Calculated properties

Crystal & Symmetry & System & lab value & Functional & Remark & Result \\
\hline
ZnHg3CdTe5 & R3m & - & - & r2SCAN+D3(BJ) & doubtful: it includes the strain energy of another functional's geometry & E_f -0.30 eV atom⁻¹ \\
BiMgO3 & R3 & Mg-site Lu (site 2 of 2), 1 in 8 & - & SCAN & - & calculated largest gap near E_F 0.987 eV; calculated occupied-unoccupied gap 0.000 eV \\
In2FeS4 & I-42m & - & In2FeS4 (alloy, Fd-3m): highest zone-centre phonon 370 cm⁻¹ (Raman scattering) & DFT (PBEsol) & without LO-TO splitting & maximum zone-center phonon frequency (no LO-TO splitting) 329 cm^-1 \\
CdTe & - & Te-site Si, 12.5% Si & undoped CdTe (F-43m): band gap 1.45 eV (298 K) & DFT (PBEsol) & - & calculated largest gap near E_F 0.473 eV; calculated occupied-unoccupied gap 0.000 eV \\
Ni2Ti2HfSi3 & Pm & neutral antisite Hf on the Ni sublattice (3-fold site), 32-atom cell & - & hybrid DFT (HSE06) & - & DOS near E_F (about ±0.4 eV) 0.491 states/eV per atom \\
Pd3Pt2 & I4/mmm & neutral Pt vacancy defect, 25-atom cell, Pd-rich & - & OFR2 & doubtful: it includes the strain energy of another functional's geometry & E_form 1.31 eV \\
zircon VLuO4 & - & vanadium-site Ir, 1 in 6 & undoped VLuO4 (I41/amd): band gap 3.87 eV (luminescence excitation spectra) & hybrid DFT (HSE06) & doubtful & calculated largest gap near E_F 2.045 eV \\
GaZn4Ca5(101) & P4/mmm & 10.6 Å film & - & DFT (PBEsol) & - & electron work function 3.10 eV \\
PdLi2TeO6 & R3 & Te-site Br, 1 in 4 & - & AK13 & - & calculated occupied-unoccupied gap 0.788 eV \\
Al2Cu2PtCoZr2 & P-4m2 & - & - & HISS & - & DOS near E_F (about ±0.4 eV) 0.422 states/eV per atom \\
Al2CuCoIr2Ti2 & P-4m2 & neutral Co vacancy defect, 32-atom cell, from the pure elements & - & DFT (r2SCAN) & - & E_form 0.92 eV \\
Sr2Bi2O2S3 & C2/m & (010) surface, 5.9 Å film & - & HISS & doubtful & electron affinity 3.50 eV \\
Pt2Ti2S3Se5 & Pm & - & - & PBEsol+DMFT & - & maximum PM-phase persistent d-shell moment 0.079 μB; largest instantaneous d-shell magnetic moment 1.467 μB \\
W3Ta4Ti4(110) & C2/m & 13.4 Å film & - & GAM & doubtful: it includes the strain energy of another functional's geometry & surface formation energy 3.23 J/m2 \\
CaBiBS4 & C2/m & sheet, 1 layer & - & HISS+SOC & - & calculated band gap 3.25 eV \\
Sn4GeSSe9 & Cm & sheet, 1 layer & - & HSE06+D3(BJ) & doubtful: it includes the strain energy of another functional's geometry & E_f -0.27 eV atom⁻¹ \\